{"formula": "rhombohedral intermetallic Ni3Au3Sn2", "sg": "R-3m, No. 166", "case": "Zn on the Au site (ZnAu) (8-fold site), x_Zn = 8.33%", "xc": "r2SCAN", "length of lattice vector a [Å]": 4.317, "c [Å]": 23.89, "average distance from the dopant site to its 8 nearest neighbors [Å]": 2.663, "volumetric strain based on volume per atom [%]": -1.017}
{"formula": "trigonal CdMnTe2 (cadmium manganese telluride)", "sg": "P-3m1, No. 164", "xc": "LDA", "length of lattice vector a [Å]": 4.060, "c [Å]": 6.691, "crystal density [g/cc]": 7.346, "average nearest-neighbor distance [Å]": 2.831, "minimum atomic pair distance r_min [Å]": 2.779}
{"formula": "rhombohedral AgCoO2 (silver cobalt oxide)", "sg": "R-3m, No. 166", "xc": "PBEsol", "length of lattice vector a [Å]": 2.843, "c [Å]": 18.37, "crystal density [g/cc]": 7.704, "average nearest-neighbor distance [Å]": 1.950, "minimum atomic pair distance r_min [Å]": 1.894, "experiment": "a = 2.873, c = 18.336 Å (3-layer polytype, powder)"}
{"formula": "rhombohedral InGa2Al2As5 (indium gallium aluminum arsenide)", "sg": "R3m, No. 160", "xc": "PBE", "length of lattice vector a [Å]": 4.122, "c [Å]": 50.53, "crystal density [g/cc]": 4.575, "average nearest-neighbor distance [Å]": 2.498, "minimum atomic pair distance r_min [Å]": 2.479}
{"formula": "spinel CdIn2O4", "sg": "Fd-3m", "xc": "PBEsol", "length of lattice vector a [Å]": 9.181, "experiment": "a = 9.115 Å (spinel)"}
{"formula": "tetragonal intermetallic CoAgAl2", "sg": "P4/mmm, No. 123", "case": "Ge on the Al site (GeAl), -2.4% biaxial strain in the (001) plane (indexed on the ordered cell), 25% Ge doping", "xc": "PBEsol", "length of lattice vector a [Å]": 2.786, "c [Å]": 7.149, "average distance from the dopant site to its 4 nearest neighbors [Å]": 2.424, "volumetric strain based on volume per atom [%]": 2.821}
{"formula": "niggliite (PtSn)", "xc": "r2SCAN", "length of lattice vector a [Å]": 4.142, "c [Å]": 5.481, "experiment": "a = 4.1, c = 5.432 Å (niggliite)"}
{"formula": "monoclinic CoNiGeSi", "sg": "P21, No. 4", "xc": "PBE", "length of lattice vector a [Å]": 4.576, "b-axis length [Å]": 4.555, "c [Å]": 4.585, "crystal density [g/cc]": 7.588, "average nearest-neighbor distance [Å]": 2.369, "conventional unit cell angle β [deg]": 90.54}